First-principles data

GGA-PBE run on Cu2Lu [Imma, no. 74] finished: shear modulus = 26.1 GPa, Young's modulus = 71 GPa
GGA-PBE run on Sn9Pd2Cs4 [P4, no. 75] finished: formation energy = -0.2 eV per atom
r2SCAN+U run on UMnO4 [Imma, no. 74] finished: calculated least direct gap = 0.98 eV
r2SCAN+U run on WKF7 [R3, no. 146] finished: density = 3.96 g/cm³, energy above competing phases = -76 meV/atom
the Bethe-Salpeter equation (on r2SCAN's bands) run on Al2PbO4 [Ama2, no. 40], gap: HSE06 finished: binding energy of the lowest singlet exciton by the Bethe-Salpeter equation = 0.696 eV, height of the first bright exciton above the lowest singlet = 0.000 meV, height of the lowest singlet exciton above the lowest triplet = 479.3 meV
a study of an altermagnet's splitting in HSE06 (with r2SCAN+U+rVV10's k-mesh correction) run on MnI2 [Pnma, no. 62] finished: mean altermagnetic splitting in HSE06 = 0.018 eV
HSE run on NiRb2F6 [Fm-3m, no. 225] finished: calculated least direct gap = 4.67 eV
r2SCAN+U run on CrBaF4 [Cmc21, no. 36] finished: net magnetic moment = 0.0 μB per atom
r2SCAN+rVV10 run on CsAg3Tl2P2 [R-3m] finished: formation energy = -0.1 eV per atom
r2SCAN+U+rVV10 run on WCrRa2O6 [Cmc21, no. 36] finished: density = 9.14 g/cm³, energy above competing phases = 4 meV/atom
r2SCAN+rVV10 run on MgNiO6H6 [R3, no. 146] finished: net magnetic moment = 0.0 μB per atom
r²SCAN run on Sc2S3 [Pnma, no. 62] finished: formation energy = -2.1 eV per atom [measured: Sc2S3 (Fddd): formation enthalpy -1171.5 kJ/mol (298 K)]
r²SCAN run on EuNaO2 [I41/amd, no. 141] finished: volume = 14 Å³ per atom
GGA-PBE run on aurivilliusite (Hg2OI) finished: volume = 28 Å³ per atom [measured: volume 25.21 Å³/atom (diffraction)]
r2SCAN+rVV10 run on perovskite CuKF3 [I4/mcm, no. 140] finished: spin polarisation of a current along its best direction = 0.0 %, largest altermagnetic splitting = 0.00 eV, mean altermagnetic splitting = 0.000 eV, lead of the best altermagnetic order over the best other = -35.1 meV per magnetic atom
diffusion Monte Carlo on cohesion (with LDA's fixed nodes, against r2SCAN+rVV10) run on Ca3SbN [Pm-3m] finished: correction by diffusion Monte Carlo to the cohesive energy = -0.36 eV per atom
r2SCAN+U+rVV10 run on MnClF2 [I4/mcm, no. 140] finished: volume = 17 Å³ per atom
r²SCAN run on MoGdBa2O6 [I4/m, no. 87] finished: density = 6.86 g/cm³, energy above competing phases = -26 meV/atom, cohesive energy = 6.10 eV/atom, states at Fermi level = 0.33 per eV per atom
HSE06+D3 run on Sr3ICl5 [R3m, no. 160] finished: volume = 30 Å³ per atom
r2SCAN+U run on Fe2Tl4Cs3F11 [I4/mmm, no. 139] (remark: the magnetic order is undecided) finished: largest atomic moment = 3.45 μB, magnetisation = 0.00 T
r²SCAN run on Y2ScB4N [R3m] finished: formation energy = -1.0 eV per atom
r2SCAN+rVV10 run on CdCsAs [P-6m2, no. 187] finished: density = 5.18 g/cm³, energy above competing phases = 42 meV/atom, cohesive energy = 2.25 eV/atom
r²SCAN run on Al2CsF7 [P4/mmm, no. 123] finished: formation energy = -3.7 eV per atom
HSE run on PtSiS [Pca21, no. 29] finished: calculated least direct gap = 2.35 eV